Computed values

Y₂ScTi₃Pt₃ [Amm2] was studied in DFT (PBEsol), where its volume equals 19 Å³/atom.
pyrite-type PtAs₂ was studied in PET-OMAD-S (machine-learned potential), where its volume equals 18 Å³/atom. Experiment gives PtAs2 (Pa-3) a volume of 17.70 Å³/atom (diffraction).
Within DFT (PBEsol), Ag₄Cu₃Pd₃ [Cmmm] is found to have a volume of 14 Å³/atom.
Rb₃TaSe₃Te [Cmc2₁] was studied in DFT (PBEsol), where its volume equals 37 Å³/atom.
Pd12TeSeS2 [Imm2] was studied in DFT (PBEsol), where its volume equals 16 Å³/atom.
ScAg₃As₂O₈ [C2/m] was studied in vdW-DF-cx, where its volume equals 13 Å³/atom.
BaSr₃PBr₅ [Imm2] was studied in MACE-MPA-0+D3(BJ) (machine-learned potential), where its volume equals 34 Å³/atom.
Within HSE06 hybrid DFT, Pt8In [I4/mmm] is found to have a volume of 16 Å³/atom.
AuInSn2 [R3m] was studied in DFT-LDA, where its volume equals 25 Å³/atom.
SrSeO₃ [Pnma] was studied in r2SCAN meta-GGA, where its volume equals 15 Å³/atom. Experimentally, SrSeO3 (P21/m) has a volume of 15.29 Å³/atom (295 K, diffraction).
Within SevenNet-0 (machine-learned potential), Sr₂CdO₃ [P3̄m1] is found to have a volume of 16 Å³/atom.
Cs₂CaI₄ [I4/mmm] was studied in SevenNet-0 (machine-learned potential), where its volume equals 54 Å³/atom.
Within SevenNet-l3i5+D3(BJ) (machine-learned potential), NaBeSb [P6₃/mmc] is found to have a volume of 22 Å³/atom. Experiment gives it a volume of 23.10 Å³/atom (diffraction).
Bi₃Sb₃S₂Te₇ [P1] was studied in HSE06+D3, where its volume equals 32 Å³/atom.
Ba2Cu2SSe2 [P-1] was studied in PET-OMat-S+D3(BJ) (machine-learned potential), where its volume equals 24 Å³/atom.
Within PET-OMAD-S+D3(BJ) (machine-learned potential), Cs₂CuAuBr₆ [I4/mmm] is found to have a volume of 29 Å³/atom.
Au₃TaS₄ [P4̄3m] was studied in PET-OMat-S (machine-learned potential), where its volume equals 27 Å³/atom.
Hf₄TiMoSi₄ [P4/m] was studied in mBEEF, where its volume equals 16 Å³/atom.
Within r2SCAN meta-GGA, In₂Ga₃As₄Bi [F222] is found to have a volume of 27 Å³/atom.
Within PET-MAD-S 1.6 (machine-learned potential), In4BNP4 [Cm] is found to have a volume of 20 Å³/atom.
Within r2SCAN meta-GGA, Zr2RuRh [Amm2] is found to have a volume of 18 Å³/atom.
Within r2SCAN meta-GGA, AlGa₃NPAs₂ [Cm] is found to have a volume of 19 Å³/atom.
Sc₆Au₅Ag [Cmmm] was studied in DFT (PBEsol), where its volume equals 19 Å³/atom.
Co₇Pt [Fm3̄m] was studied in MEAM (force field), where its volume equals 12 Å³/atom.
Within SevenNet-0 (machine-learned potential), BaPb₃S₄ [P4/mmm] is found to have a volume of 29 Å³/atom.
Within r2SCAN meta-GGA, Mg2Rh2Si [P4/mbm] is found to have a volume of 16 Å³/atom.
Cs3TlGa2O6 [C2/m] was studied in HSE06 hybrid DFT, where its volume equals 16 Å³/atom.
Within HSE06 hybrid DFT, Ba₆Au₃Sb₂As [Immm] is found to have a volume of 34 Å³/atom.
Within DFT (PBEsol), Lu₄AlGa₃C₄ [Cm] is found to have a volume of 15 Å³/atom.
AgGaP2SeS5 [P1] was studied in HSE06+D3, where its volume equals 21 Å³/atom.
SrPtIn [P2₁3] was studied in PET-OMat-S (machine-learned potential), where its volume equals 30 Å³/atom.
ZnCd5B2P2O14 [P1] was studied in DFT (PBEsol), where its volume equals 13 Å³/atom.